First-principles data

When trigonal ordered W$_{0.5}$Mo$_{0.5}$S$_{0.5}$Se$_{1.5}$ (space group P3m1) is calculated with GFN1-xTB (tight binding), the volume per atom is 18.7 Å³ per atom.
We ran PET-MAD-S 1.6 (machine-learned potential) on Sn5Se2Te3 (space group R-3m) (+1.2% uniaxial strain along [0001]) and found that its volume per atom is 30.5 Å³ per atom.
When rhombohedral IrPt (space group R-3m) is calculated with vdW-DF-C09, the volume per atom is 14.6 Å³ per atom.
When RbAlO2 (space group Pna21) is calculated with SevenNet-l3i5+D3(BJ) (machine-learned potential) (remark: doubtful), the volume per atom is 15.6 Å³ per atom. As measured, RbAlO2 (Fd-3m) has a volume of 15.47 Å³/atom (diffraction).
When half-Heusler MgAuSn (space group F-43m) is calculated with DFT-PBEsol, the volume per atom is 22.0 Å³ per atom. When it is measured, the volume is 21.95 Å³/atom (diffraction).
We ran PET-OMat-S (machine-learned potential) on monoclinic KSbSe$_2$ (space group P2/c) (+4.5% uniaxial strain along [001]) and found that its volume per atom is 35.4 Å³ per atom. In the lab, unstrained KSbSe2 (P-1) shows a volume of 30.48 Å³/atom (diffraction).
We ran DFT-PBEsol on IrRu (space group R-3m) and found that its volume per atom is 13.7 Å³ per atom.
When AlCu (space group R-3m) (-1.2% uniaxial strain along [0001]) is calculated with DFT-PBEsol, the volume per atom is 13.3 Å³ per atom. In experiments on unstrained AlCu (C2/m), the volume is 14.03 Å³/atom (diffraction).
We ran DFT (r2SCAN) on hexagonal Be$_5$Hf (space group P6/mmm) and found that its volume per atom is 10.1 Å³ per atom.
When orthorhombic B$_3$P$_2$Sb (space group Imm2) is calculated with WC, the volume per atom is 13.4 Å³ per atom.
We ran DFT (r2SCAN) on orthorhombic dicalcium germanide (-1% biaxial strain in the (001) plane) and found that its volume per atom is 27.5 Å³ per atom. Experimentally, unstrained Ca2Ge (P63mc) has a volume of 31.39 Å³/atom (diffraction).
We ran MEAM (force field) on CoNiAl2 (space group P4/mmm) and found that its volume per atom is 11.8 Å³ per atom.
We ran DFT-PBE on hafnium indium carbide MAX phase and found that its volume per atom is 17.8 Å³ per atom.
We ran DFT (r2SCAN) on B1 cesium chloride and found that its volume per atom is 42.9 Å³ per atom. In the lab, it shows a volume of 43.24 Å³/atom (diffraction).
We ran MACE-MPA-0+D3(BJ) (machine-learned potential) on tetragonal GaAlO$_3$ (space group I4/mcm) (at 16 GPa) and found that its volume per atom is 8.7 Å³ per atom.
When rhombohedral ordered Hg$_{0.8}$Zn$_{0.2}$S (space group R3m) is calculated with DFT-PBEsol, the volume per atom is 24.2 Å³ per atom.